Computed values

## SmCoGe2 in Cmcm
r2SCAN results
remark: 4f moments left out
net magnetic moment: 0.0 μB/atom

## NdCoO3 (neodymium cobalt oxide) in R-3c
r2SCAN results
formation energy: -2.5 eV/atom

## Th2PaGe2 in P4/mbm
r2SCAN results
net magnetic moment: 0.0 μB/atom

## TaO2(ClO2) in P21
r2SCAN+rVV10 results
lowest optical vibration: 48 cm⁻¹
highest vibration at Γ, with the longitudinal shift: 960 cm⁻¹
total width of the hyperbolic ranges: 587 cm⁻¹
lowest polar vibration: 84 cm⁻¹

## CuAuSn2 in P-3m1
r2SCAN results
formation energy: -0.1 eV/atom

## Li2CuCoO4 in Imma
r2SCAN+U results
net magnetic moment: 0.0 μB/atom

## SbTe2 in P-3m1
r2SCAN+rVV10 results
formation energy: 0.0 eV/atom

## Li2PtSi in P63/mmc
r2SCAN results
density: 6.46 g/cm³
energy above competing phases: 53 meV/atom
cohesive energy: 4.04 eV/atom
states at Fermi level: 0.46 per eV per atom

## wolframite-type nickel(II) molybdate in P2/c
r2SCAN results
density: 5.76 g/cm³
energy above competing phases: -71 meV/atom
cohesive energy: 5.43 eV/atom

## antifluorite sodium monoxide
r2SCAN results
calculated band gap: 2.7 eV

## defect chalcopyrite mercury gallium sulfide
at 0 K, r2SCAN results
largest clamped Pockels coefficient r: 5.85 pm/V
clamped n³r in the best direction: 87.5 pm/V
largest clamped n³r over the permittivity along the field: 7.80 pm/V

## PdBe2B in P-3m1
r2SCAN results
net magnetic moment: 0.0 μB/atom

## NaLiS in P4/nmm, temperature: 300, bands: hse06, carriers: holes, doping: 19
AMSET (r2SCAN's bands fitted to HSE06's, with spin-orbit coupling) results
mobility of holes at 300 K by AMSET along the second-best axis: 7 cm²/(V s)
share of polar phonons in the pure crystal's scattering of holes at 300 K: 97 %
rate at which polar phonons scatter holes in the pure crystal at 300 K: 247.0 per ps
conductivity with 10¹⁹ holes per cm³ at 300 K by AMSET: 11 S/cm
Seebeck coefficient with 10¹⁹ holes per cm³ at 300 K by AMSET: 424 μV/K

## CaNiH3 in Pm-3m
r2SCAN results
spin polarisation of the current, negative for the minority spin: 0.0 %

## RbMgBr3 in P4/mbm
LDA results
depth of absorption at 30.4 nm by TDDFT: 77.4 nm
depth of absorption at 58.4 nm by TDDFT: 12.0 nm
reflectance at 30.4 nm by TDDFT: 0.40 %
reflectance at 58.4 nm by TDDFT: 7.2 %
depth of absorption at 30.4 nm over that at 58.4 nm: 6.5

## K2Zn5Sb4 in I-42m
r2SCAN results
formation energy: -0.3 eV/atom

## ZrMo3 in Pm-3n
r2SCAN+rVV10 results
mean absorption of a small sphere in water from 700 to 1350 nm: 2.6 μm² per μm³
mean absorption of a small sphere in water from 400 to 700 nm: 10.4 μm² per μm³

## LuMoC2 in Pnma
PBEsol, Reuss's bound at 300 K results
Reuss bulk modulus at 300 K by PBEsol: 211.9 GPa

## Ni3InGa2 in P6/mmm
phonons alone in PBEsol, at 300 K results
mean free path of electrons at 300 K: 12.6 nm

## Ca2AgO3 in Immm
r2SCAN+rVV10, for the best-conducting or the mean polarisation results
photon energy at which transitions between bands give an ε2 of 1 for the best-conducting or the mean polarisation: 3.16 eV
energy of the lowest plasmon for the best-conducting or the mean polarisation: 2.30 eV

## Tl2Te3 (dithallium tritelluride) in Cc
r2SCAN+rVV10 results
net magnetic moment: 0.0 μB/atom

## Sn3Se2S4 in P-3m1
r2SCAN+rVV10 results
shear modulus: 21.7 GPa
Young's modulus: 53.7 GPa

## YbHg3 in P63/mmc
r2SCAN results
formation energy: -0.4 eV/atom

## CuInGe2P4 in I-4, temperature: 300
Boltzmann equation in PET-MAD, on a structure that the potential relaxed and DFT didn't results
share of the lattice thermal conductivity that is tunnelling between modes at 300 K by the Boltzmann equation in a learned potential: 1 %
share of the heat-carrying phonons' scattering that is by four-phonon collisions at 300 K by the Boltzmann equation in a learned potential: 12 %
free path beyond which half of the heat is carried at 300 K by the Boltzmann equation in a learned potential: 237.2 nm

## Ba2CaCl6 in P-62m
r2SCAN results
calculated band gap: 4.6 eV

## Rb4K6Tl5Cl15 in Immm
r2SCAN+rVV10 results
net magnetic moment: 0.0 μB/atom

## PbI2 (plumbous iodide) in Pca21
r2SCAN+rVV10 results
net magnetic moment: 0.0 μB/atom

## ZnP2 (zinc diphosphide) in I4122
r2SCAN+rVV10 results
density-of-states mass of the electrons: 0.41 mₑ
electron mass in the lightest direction: 0.12 mₑ
electron mass in the heaviest direction: 0.77 mₑ
electrons' distance to the next band at their edge: 1.60 eV
density-of-states mass of the holes: 0.29 mₑ
hole mass in the lightest direction: 0.23 mₑ
experiment: ZnP2 (P21/c): hole mass 4.27 m_e (along a, exciton reflectivity and transmission spectra)

## PbZn5P2Br6 in Pm
r2SCAN+rVV10 results
net magnetic moment: 0.0 μB/atom

## RbBaAs in P-62m
r2SCAN+rVV10 results
calculated band gap: 0.7 eV

## Ca2Pd3Be in R-3m
r2SCAN results
density: 6.46 g/cm³
energy above competing phases: 25 meV/atom
cohesive energy: 4.01 eV/atom
states at Fermi level: 0.30 per eV per atom

## wurtzite ZnO in P63mc
r2SCAN results
electronic permittivity: 4.35
experiment: electronic permittivity 3.7 (wurtzite, 298 K)